LAK run on WVN2 [Pmm2] finished: density of states within about 0.2 eV of the Fermi level = 0.494 states/eV per atom, mean Fermi velocity = 3.927 10⁵ m/s
GFN1-xTB (tight binding) run on MgAg6Cl8 [Fm-3m], +0.8% biaxial strain in the (110) plane finished: energy relative to the unstrained cell = 0.494 meV/atom, mean in-plane stress, positive in tension = 0.445 GPa
HSEsol run on NbP [I4_1md], -3% biaxial strain in the (001) plane finished: calculated band gap = 0.00 eV; vs measured: unstrained NbP (I41md): band gap 0 eV (a metal, no gap)
revPBE+SOC run on rock-salt ZrN, +3% biaxial strain in the (001) plane, other dimensions held finished: calculated band gap = 0.00 eV; vs measured: unstrained ZrN (Fm-3m): band gap 0 eV (a metal, no gap)
PBE+D3(BJ) run on InAs [P63mc], on the lattice of InSb finished: bulk modulus = 16 GPa; vs measured: unstrained InAs (F-43m): bulk modulus 61 GPa
PBE+D3(BJ) run on ordered WS0.75Se1.25 [Cm], -0.75% biaxial strain in the (100) plane finished: volume = 18.7 Å³/atom
DFT (PBEsol) run on ordered ZnS0.625Se0.375 [P3m1], +2% uniaxial strain along [1-100], other dimensions held finished: calculated smallest direct gap = 1.307 eV
PBE+D3(BJ) run on Ge2CO2 [I-4m2], +1% biaxial strain in the (001) plane finished: lowest optical phonon at the zone centre (negative if imaginary) = 164.5 cm⁻¹, mean electronic relative permittivity = 5.181
DFT (PBE) run on ZnTe2O5 [Pbcn] finished: calculated smallest direct gap = 2.343 eV
rev-vdW-DF2 run on CrPtS4 [P2/m] finished: volume = 17.5 Å³/atom
GLLB-SC run on Zr3Ge3N8 [R3], +2% biaxial strain in the (0001) plane, other dimensions held finished: mean electron effective mass = 0.76 m_e
DFT (PBEsol) run on NbMoN2 [P-6m2] finished: density = 8.900 g/cm³, mean distance to the nearest neighbour = 2.163 Å, lattice constant a = 2.930 Å, lattice constant c = 5.443 Å, mean distance from the Nb site to its 6 nearest neighbours = 2.188 Å
SevenNet-0 (machine-learned potential) run on ordered Ba0.5Sr0.5ZrO3 [Amm2], +1% biaxial strain in the (001) plane, other dimensions held finished: energy relative to the unstrained cell = 3.285 meV/atom, mean in-plane stress, positive in tension = 3.397 GPa
WC run on Hf2TiMoSi4 [Pm] finished: density of states within about 0.2 eV of the Fermi level = 0.533 states/eV per atom
WC run on SnC [P6_3mc], +1.5% uniaxial strain along [1-100] finished: hole mass (harmonic mean over directions) = 0.189 m_e, energy relative to the unstrained cell = 2.492 meV/atom, uniaxial stress, positive in tension = 3.239 GPa
DFT (PBE) run on Mg4TiN4 [P-43m], on the lattice of Mg4ZrN4 (remark: without LO-TO splitting) finished: highest zone-center phonon frequency = 560 cm-1
DFT (PBEsol) run on hexagonal diamond Si [P63/mmc], +1.2% biaxial strain in the (0001) plane finished: volume = 20.4 Å³/atom; vs measured: unstrained Si (Fd-3m): volume 20.02 Å³/atom (diffraction)
rSCAN run on ordered Cd0.5Zn0.5Te [R-3m] finished: density of states within about 0.2 eV of the Fermi level = 0.396 states/eV per atom, mean Fermi velocity = 5.159 10⁵ m/s
DFT (PBE) run on AuZn [Pm-3m], on the lattice of CuZn (remark: without LO-TO splitting) finished: highest zone-center phonon frequency = 230 cm-1
r2SCAN meta-GGA run on LaLuAl2O6 [R32] finished: formation energy = -3.62 eV/atom
DFT (PBE) run on ThCr2Si2-type YIr2Si2 finished: lowest optical phonon at the zone centre (negative if imaginary) = 105.1 cm⁻¹
GFN1-xTB (tight binding) run on hexagonal-diamond Ge [P6_3/mmc] finished: elastic constant C44 = 27.03 GPa, Poisson's ratio (Hill average) = 0.303, Vickers hardness (empirical estimate) = 4.774 GPa, longitudinal speed of sound in a polycrystal = 4.756 km/s, transverse speed of sound in a polycrystal = 2.526 km/s, elastic Debye temperature = 290.0 K; vs measured: Ge (Fd-3m): microindentation hardness 800 kgf/mm² (single crystal), longitudinal speed of sound 5400 m/s (low frequency), transverse speed of sound 3.26 km/s, Debye temperature 362 K; Ge (diamond, Fd-3m): Poisson's ratio 0.27 (300 K)
rVV10 run on SnF2Br2 [Cmmm], +2.4% biaxial strain in the (010) plane (remark: without LO-TO splitting) finished: highest zone-center phonon frequency = 311 cm-1
BLYP run on Y2GeSiO7 [Pm] finished: calculated band gap = 4.24 eV